Simulation summary

orthorhombic GaAl₂InN₄ (Pmm2, #25) was studied in vdW-DF-C09, where its volume equals 13 Å³ per atom.

LaAlTa2O8 (C2) (-1% biaxial strain in the (100) plane) was studied in DFT-PBE, where its mean electron mass equals 0.87 electron masses.

HfSnTe4 (I-4) (-1.2% biaxial strain in the (001) plane) was studied in optB88-vdW (remark: doubtful: the gap is so narrow that the bands may be inverted), where its hole mass (harmonic mean over directions) equals 0.473 m_e.

trigonal Ga₃PNSb (P3m1, #156) was studied in DFT-PBEsol, where its energy of formation equals 0.0 eV per atom.

Within HSE06@PBE, hexagonal GaNbC₂ (P6₃mc, #186) (under biaxial strain of +3% in the (11-20) plane, other dimensions fixed) is found to have a calculated smallest direct gap of 1.549 eV.

rhombohedral PbAs₂Se₂Te₂ (R-3m, #166) was studied in rVV10, where its lowest optical phonon at the zone centre (negative if imaginary) equals 33.37 cm⁻¹.

Within PET-MAD-S 1.6+D3(BJ) (machine-learned potential), trigonal Al₄Se₃S (P3m1, #156) is found to have a shear modulus (Hill average) of 18.35 GPa, a Young's modulus (Hill average) of 46.01 GPa, an elastic constant C11 of 104.5 GPa, an elastic constant C12 of 28.63 GPa, an elastic constant C13 of 8.85 GPa and an elastic constant C33 of 31.73 GPa.

Experimentally, unstrained FeF2 (P42/mnm) has a volume of 12.16 Å³/atom (diffraction). rutile-type iron difluoride (+2% equibiaxial strain in (001)) was studied in MACE-MPA-0 (machine-learned potential), where its volume equals 13 Å³ per atom.

Within r2SCAN+D3(BJ), tetragonal ZnMg₃O₄ (P4mm, #99) is found to have a mean electron mass of 0.34 electron masses.

monoclinic Cd₄SnSiO₈ (C2/m, #12) was studied in DFT-PBEsol, where its mean electron mass equals 0.18 electron masses.

In experiments on Ge2Sb2Te5 (P-3m1), the optical gap is 0.5 eV (hexagonal). hexagonal GST225 (P-3m1, #164) was studied in hybrid DFT (HSE06), where its calculated band gap equals 0.6 eV.

Nb2Mo2S7Se (P3m1) was studied in DFT (r2SCAN) (remark: doubtful), where its density of states within about 0.4 eV of the Fermi level equals 0.345 states/eV per atom.